First-principles data

## B2 MgY [Pm-3m]
PBEsol results
remark: without LO-TO splitting
highest-frequency Γ mode without LO–TO splitting: 229 1/cm

## fluorite CaF₂, under uniaxial strain of +1.5% in the [110] direction, other dimensions fixed
PET-OMAD-S (machine-learned potential) results
remark: without LO-TO splitting
highest-frequency Γ mode without LO–TO splitting: 314 1/cm
measured: unstrained CaF2 (fluorite, Fm-3m): highest zone-centre phonon 320 cm⁻¹ (Raman spectroscopy)

## Al6P5As [Cm]
MACE-MPA-0 (machine-learned potential) results
remark: without LO-TO splitting
highest-frequency Γ mode without LO–TO splitting: 412 1/cm

## ordered CdS₀.₅Te₀.₅ [P3m1, No. 156], (0001) plane strained biaxially by +1.5%, remaining dimensions unchanged
PBEsol results
remark: without LO-TO splitting
highest-frequency Γ mode without LO–TO splitting: 251 1/cm

## CaCd₂P₂ [P-3m1, No. 164], at 3 gigapascals
PBEsol results
remark: without LO-TO splitting
highest-frequency Γ mode without LO–TO splitting: 270 1/cm

## Au₂SiPSb [Amm2, No. 38]
SevenNet-0 (machine-learned potential) results
remark: without LO-TO splitting
highest-frequency Γ mode without LO–TO splitting: 344 1/cm

## IrCoAl₄ [Cmmm, No. 65]
MACE-MPA-0 (machine-learned potential) results
remark: without LO-TO splitting
highest-frequency Γ mode without LO–TO splitting: 384 1/cm

## MgCdTe2 [P-4m2], +1.2% uniaxial strain along [001]
PBE+D3(BJ) results
remark: without LO-TO splitting
highest-frequency Γ mode without LO–TO splitting: 272 1/cm

## SiGe7 [P-43m], -1% biaxial strain in the (110) plane
PBEsol results
remark: without LO-TO splitting
highest-frequency Γ mode without LO–TO splitting: 391 1/cm

## wurtzite AlN [P6₃mc, No. 186], (11-20) plane strained biaxially by +2.4%
PET-OMat-S (machine-learned potential) results
remark: without LO-TO splitting
highest-frequency Γ mode without LO–TO splitting: 678 1/cm
measured: AlN (F-43m): highest zone-centre phonon 646 cm⁻¹ (film, infrared spectroscopic ellipsometry)

## Ir4GeSi3 [Pmc21]
SevenNet-0 (machine-learned potential) results
remark: without LO-TO splitting
highest-frequency Γ mode without LO–TO splitting: 346 1/cm

## Zn₅C₂Te [P-62m, No. 189], (0001) plane strained biaxially by -3%, remaining dimensions unchanged
MACE-MPA-0+D3(BJ) (machine-learned potential) results
remark: without LO-TO splitting
highest-frequency Γ mode without LO–TO splitting: 601 1/cm

## CaZn₅O₆ [R3, No. 146]
rigid-ion Morse (force field) results
remark: without LO-TO splitting
highest-frequency Γ mode without LO–TO splitting: 707 1/cm

## B1 CsBr
MACE-MPA-0 (machine-learned potential) results
remark: without LO-TO splitting
highest-frequency Γ mode without LO–TO splitting: 72 1/cm
measured: CsBr (Pm-3m): highest zone-centre phonon 76.39 cm⁻¹ (measured phonon dispersion)

## GaB₃N₂P₂ [Imm2, No. 44], (010) plane strained biaxially by +1.6%
MACE-MPA-0+D3(BJ) (machine-learned potential) results
remark: without LO-TO splitting
highest-frequency Γ mode without LO–TO splitting: 1063 1/cm

## TiSnO₄ [Cmmm, No. 65], in the unit cell of GeSnO₄
rigid-ion Morse (force field) results
remark: without LO-TO splitting
highest-frequency Γ mode without LO–TO splitting: 939 1/cm

## CoCu₃ [Fm-3m, No. 225]
PET-OMat-S (machine-learned potential) results
remark: without LO-TO splitting
highest-frequency Γ mode without LO–TO splitting: 246 1/cm

## Ge2SSe [R-3m]
LDA results
remark: without LO-TO splitting
highest-frequency Γ mode without LO–TO splitting: 204 1/cm

## SrBa2F6 [P-3m1]
PBEsol results
remark: without LO-TO splitting
highest-frequency Γ mode without LO–TO splitting: 319 1/cm

## Fe₂CoPdNi₄ [Pmmm, No. 47]
PET-OMat-S (machine-learned potential) results
remark: without LO-TO splitting
highest-frequency Γ mode without LO–TO splitting: 264 1/cm

## RhCuAl₂ [P4/mmm, No. 123]
PET-OMat-S (machine-learned potential) results
remark: without LO-TO splitting
highest-frequency Γ mode without LO–TO splitting: 345 1/cm

## PdNi3Si4 [Pm]
SevenNet-l3i5 (machine-learned potential) results
remark: without LO-TO splitting
highest-frequency Γ mode without LO–TO splitting: 381 1/cm

## Ca4ZnO5 [I4/mmm]
rigid-ion Morse (force field) results
remark: without LO-TO splitting
highest-frequency Γ mode without LO–TO splitting: 698 1/cm

## GeSi₂ [I-4m2, No. 119]
PBE results
remark: without LO-TO splitting
highest-frequency Γ mode without LO–TO splitting: 468 1/cm

## TaSbO5 [P2/m]
MACE-MPA-0 (machine-learned potential) results
remark: doubtful; without LO-TO splitting
highest-frequency Γ mode without LO–TO splitting: 889 1/cm

## AlBNAs [P-6m2]
PET-OMat-S+D3(BJ) (machine-learned potential) results
remark: without LO-TO splitting
highest-frequency Γ mode without LO–TO splitting: 940 1/cm

## Al2GaN2As [P3m1]
PBE+D3(BJ) results
remark: without LO-TO splitting
highest-frequency Γ mode without LO–TO splitting: 621 1/cm

## 1T-HfSe₂ [P-3m1, No. 164], (0001) plane strained biaxially by -1.5%
PET-OMat-S+D3(BJ) (machine-learned potential) results
remark: without LO-TO splitting
highest-frequency Γ mode without LO–TO splitting: 226 1/cm

## L12 NbRu₃ [Pm-3m, No. 221], (001) plane strained biaxially by -0.8%
PBEsol results
remark: without LO-TO splitting
highest-frequency Γ mode without LO–TO splitting: 216 1/cm

## Al₂NP [Amm2, No. 38]
rVV10 results
remark: without LO-TO splitting
highest-frequency Γ mode without LO–TO splitting: 869 1/cm

## ordered Hf₀.₅Zr₀.₅O₂ [P-4m2, No. 115], at 4 gigapascals
PET-OMat-S (machine-learned potential) results
remark: without LO-TO splitting
highest-frequency Γ mode without LO–TO splitting: 653 1/cm

## SiGe [R-3m], -2% uniaxial strain along [11-20]
PET-OMat-S (machine-learned potential) results
remark: without LO-TO splitting
highest-frequency Γ mode without LO–TO splitting: 459 1/cm
measured: Si0.5Ge0.5 (diamond-type random alloy, Fd-3m): highest zone-centre phonon 490 cm⁻¹ (film, 300 K, Raman scattering)